Calculated properties

Crystal & Symmetry & Case & Theory & Volume [Å³ per atom] & lab value \\
\hline
ScNbO4 & Pmn21 & - & PET-OMat-S (machine-learned potential) & 12.0 & - \\
Pb$_3$Si & R3m, rhombohedral & - & DFT (r2SCAN) & 35.7 & - \\
AlB$_3$P$_4$ & Pmm2, orthorhombic & - & DFT (LDA) & 17.0 & - \\
vacancy-ordered double perovskite Rb2HfCl6 & Fm-3m & - & MACE-MPA-0 (machine-learned potential) & 31.8 & - \\
TaHfW2N4 & Pmm2 & Pmm2 order with 67% unlike pairs & PET-MAD-S 1.6 (machine-learned potential) & 10.6 & - \\
MgTe & P6$_3$mc, hexagonal & - & PET-OMat-S (machine-learned potential) & 34.5 & - \\
Ag4CuInSn2 & Pm & -1% biaxial strain in the (010) plane & PET-OMat-S (machine-learned potential) & 19.9 & - \\
Ge7Si5 & P3m1 & - & GFN1-xTB (tight binding) & 23.2 & - \\
Zn2Cd2SeTe3 & R3m & - & DFT (PBE) & 31.2 & - \\
YSbTeSe & R3m & - & DFT (PBE) & 30.4 & - \\
In3GaTe3Se & Immm & +0.8% uniaxial strain along [100] & DFT (PBEsol) & 27.2 & - \\
Sc2GaAlN4 & Cm & -3% biaxial strain in the (001) plane & CHGNet 0.3.0 (machine-learned potential) & 10.1 & - \\
ordered Ge$_{0.125}$Si$_{0.875}$C & P3m1, trigonal & - & SevenNet-l3i5 (machine-learned potential) & 10.7 & - \\
PtTiTe$_4$ & P2/m, monoclinic & - & PBE+D3(BJ) & 25.5 & - \\
bcc Fe & - & - & DFT (PBEsol) & 10.8 & volume = 11.64 Å³/atom (10 K, diffraction) \\
ilmenite-type ZnGeO$_3$ & R-3, rhombohedral & - & DFT (PBE) & 10.4 & - \\
AlNiFeRu & F-43m, cubic & uniaxial strain ε = +1.6% along [111] & DFT (PBE) & 12.8 & - \\
SnAl$_2$PbO$_6$ & I-42m, tetragonal & at a pressure of 10 GPa & DFT (PBEsol) & 10.1 & - \\
Nb3Si4As2 & C222 & - & PET-OMat-S (machine-learned potential) & 15.5 & - \\
CuAl5 & P-3m1 & -4.5% uniaxial strain along [0001] & DFT (PBEsol) & 15.3 & - \\
TiZrBa$_2$O$_6$ & Amm2, orthorhombic & under biaxial strain of +1% in the (001) plane & PET-OMAD-S (machine-learned potential) & 14.0 & - \\
GeSb2Te4 & I-4m2 & - & DFT (LDA) & 30.5 & - \\
ordered Hf$_{0.75}$Zr$_{0.25}$O$_2$ & Amm2, orthorhombic & under biaxial strain of -0.8% in the (100) plane & DFT (r2SCAN) & 10.9 & - \\
Ge$_3$Si$_8$C & Cm, monoclinic & uniaxial strain ε = -3% along [100] & DFT (PBEsol) & 19.5 & - \\
ordered Sn$_{0.5}$Si$_{0.5}$S$_2$ & F-43m, cubic & - & DFT (PBE) & 50.2 & - \\
Nb$_3$AsP$_2$ & Fdd2, orthorhombic & - & PET-OMat-S (machine-learned potential) & 16.7 & - \\
ordered Si$_{0.5}$Ge$_{0.25}$Sn$_{0.25}$ & P-4m2, tetragonal & uniaxial strain ε = -0.8% along [110] & DFT (PBE) & 24.7 & - \\
orthorhombic GeS & - & - & rev-vdW-DF2 & 21.0 & volume = 20.48 Å³/atom (diffraction) \\
HfTiSi2 & R-3m & - & DFT (PBE) & 17.8 & - \\
NbTi$_5$ & Pmm2, orthorhombic & under biaxial strain of -3% in the (001) plane & DFT (PBEsol) & 16.1 & - \\
FeMo$_2$ & Fmmm, orthorhombic & - & EAM (force field) & 14.4 & - \\
Zr$_2$TiHfO$_8$ & P-42m, tetragonal & uniaxial strain ε = -3% along [001] & optB88-vdW & 10.8 & - \\